| Compound | Space group | System | Method | Remark | Result | experimental value |
|---|---|---|---|---|---|---|
| MoFe | R-3m | - | SevenNet-l3i5 (machine-learned potential) | not the ground state | ΔE_f 0.24 eV per atom | - |
| Mn2Ni5Pt | Pmmm, orthorhombic | -1% axial strain in the [100] direction | DFT (PBEsol) | - | maximum distance from Pt to its first-shell neighbors 2.585 Å; ⟨ε_⊥⟩ 0.372 % | - |
| EuGeIn2Si | I4mm, tetragonal | - | DFT (PBEsol) | - | ΔE_f -0.22 eV per atom | - |
| Se8Sn3Zr | P-3m1, trigonal | - | DFT (PBE) | - | theoretical E_gap 0.26 eV | - |
| Al2Cu | P-3m1, trigonal | (0001)-plane biaxial strain: +2% | r2SCAN meta-GGA | - | minimum optical phonon frequency ω_min at the Γ point (imaginary modes negative) 156.1 cm-1 | - |
| Mo4Se3Te5 | Pm | - | r²SCAN+rVV10 | doubtful: the average over energy may be far from the value at the Fermi level itself, and can even change the other way | density of states within about 0.4 eV of the Fermi energy 0.312 states/eV per atom | - |
| AlSe4V | I-4, tetragonal | (001)-plane biaxial strain: -1.2% | DFT (PBEsol) | - | a-axis lattice constant 5.388 Å; c lattice constant 10.23 Å; calculated density 4.403 g/cm^3; average distance from each atom to its closest neighbor 2.301 Å; minimum first-shell distance around Se 2.280 Å; maximum distance from Se to its first-shell neighbors 2.409 Å | - |
| h-scandium mononitride | - | - | DFT (PBEsol) | - | atomic volume 13.1 A^3/atom | ScN (Fm-3m): volume = 11.39 Å³/atom (diffraction) |
| TaVO5 | I4mm | - | HSE06 hybrid DFT | - | theoretical lowest direct band-gap energy E_dir 1.310 eV | - |
| rock-salt germanium monotelluride | Fm-3m, cubic | 2 GPa | r²SCAN+SOC | - | atomic volume 25.8 A^3/atom | GeTe (Fm-3m) at ambient pressure: volume = 27.16 Å³/atom (diffraction) |
| cinnabar-type mercuric telluride | - | - | DFT (PBEsol) | - | single-crystal elastic constant C33 56.34 GPa; single-crystal elastic constant C44 18.32 GPa; Poisson's ratio from the Hill-averaged bulk and shear moduli 0.296; polycrystalline longitudinal sound velocity 2.380 km/s; S-wave velocity of the polycrystalline material 1.282 km/s; elastic Debye temperature θ_D 137.2 K | HgTe (F-43m): Poisson's ratio = 0.344 (isotropic average of measured elastic constants), longitudinal speed of sound = 2.76 km/s (298 K); HgTe (sphalerite, F-43m): Debye temperature = 144 K (0 K) |
| BrCdCsI2 | Pmm2, orthorhombic | - | r2SCAN meta-GGA | doubtful: it includes the strain energy of another functional's geometry | relative energy E_rel (reference: Pmmm ordering) 13.41 meV per atom | - |
| Ag7Li | Fm-3m, cubic | - | PET-OMAD-S (machine-learned potential) | - | VRH shear modulus G 36.45 GPa; Young's modulus E in the Hill approximation 97.61 GPa; single-crystal elastic constant C11 129.4 GPa; single-crystal elastic constant C12 86.74 GPa; single-crystal elastic constant C44 52.22 GPa; Poisson's ratio from the Hill-averaged bulk and shear moduli 0.339 | - |
| alpha-quartz silicon dioxide | P3221, trigonal | (0001)-plane biaxial strain: +2.4% | r²SCAN+D4 | - | strain energy 3.079 meV per atom; mean in-plane stress σ_∥ (positive = tensile) 1.986 GPa | - |
| Mo2SSe3 | - | isolated sheet, uniaxial Δa/a_0 = +1.6%, with a the shortest lattice vector | DFT-LDA | doubtful | E_vac − E_VBM 5.40 eV | - |
| CsCl-type RuSi | Pm-3m | +2% biaxial strain in the (001) plane | optB88-vdW | - | minimum optical phonon frequency ω_min at the Γ point (imaginary modes negative) 164.7 cm-1 | - |
| zinc-blende GaN | F-43m | - | revPBE+D3 | without LO-TO splitting | maximum zone-center phonon frequency (no LO-TO splitting) 576 cm-1 | highest zone-centre phonon = 552 cm⁻¹ |
| Co3RuSi8 | Cmmm, orthorhombic | - | DFT (PBE) | - | density of states within about 0.4 eV of the Fermi energy 0.428 states/eV per atom | - |
| Fe2NiO18V6 | P-1, triclinic | - | PBE+U | - | atomic volume 11.8 A^3/atom | - |
| AsCuO6V | Cc, monoclinic | - | HSE06 hybrid DFT | - | magnetic moment per atom 0.11 μB/atom | - |
| alpha-AlC2Ti3 | - | - | r2SCAN meta-GGA | - | calculated density 4.243 g/cm^3; average distance from each atom to its closest neighbor 2.232 Å; a-axis lattice constant 3.072 Å; c lattice constant 18.63 Å; average Al-site bond length (12 nearest neighbors) 2.983 Å | density = 4.2 g/cm³ (312 MAX phase), a = 3.078, c = 18.579 Å (312 MAX phase, polycrystal, XRD Rietveld refinement) |
| MoTe4W | - | isolated sheet, in-plane strain: -1.2%, biaxial | Stillinger-Weber (force field) | - | strain energy 3.501 meV per atom; mean in-plane 2D stress (positive = tensile) -1.310 N/m | - |
| Fe17SmY | R3m, rhombohedral | - | DFT (PBE) | - | a-axis lattice constant 8.477 Å; c lattice constant 12.44 Å | - |
| ReSe4Ta | P-6m2, hexagonal | 1.5 GPa | optB88-vdW | - | atomic volume 21.4 A^3/atom | - |
| barium silicide | P6/mmm, hexagonal | 1 GPa | DFT (PBE) | - | atomic volume 24.9 A^3/atom | BaSi2 (P6/mmm) at ambient pressure: volume = 26.87 Å³/atom (diffraction) |
| AlCoGaPd | P4mm, tetragonal | 2 GPa | DFT (PBEsol) | - | magnetic moment per atom 0.12 μB/atom | - |
| LiNaTe | Pnma, orthorhombic | - | DFT-LDA | doubtful: it includes the strain energy of another functional's geometry | ΔE_f -1.04 eV per atom | - |
| AuCuLa2Se4 | Pma2, orthorhombic | (001)-plane biaxial strain: -3.6% | MACE-MPA-0 (machine-learned potential) | - | atomic volume 24.3 A^3/atom | - |
| HgPbTe2 | R-3m, rhombohedral | - | MACE-MPA-0 (machine-learned potential) | without LO-TO splitting | maximum zone-center phonon frequency (no LO-TO splitting) 94 cm-1 | - |
| MnSb2W | P-3m1, trigonal | 1.5 GPa | LAK | - | highest spin magnetic moment among all atomic sites 3.710 μ_B | - |
| HfSi4C5 | I-4 | - | GFN1-xTB (tight binding) | doubtful | hole effective mass (harmonic mean over directions) 5.906 m_e | - |
| marcasite-type osmium diphosphide | Pnnm, orthorhombic | +0.8% axial strain in the [010] direction | DFT (PBE) | - | a-axis lattice constant 5.117 Å; unit cell dimension b 5.984 Å; c lattice constant 2.947 Å; calculated density 9.282 g/cm^3; average distance from each atom to its closest neighbor 2.297 Å; minimum first-shell distance around Os 2.374 Å | OsP2 (Pnnm): a = 5.101, b = 5.902, c = 2.918 Å (diffraction, on the paper's own axes); unstrained OsP2 (orthorhombic, Pnnm): density = 9.47 g/cm³ |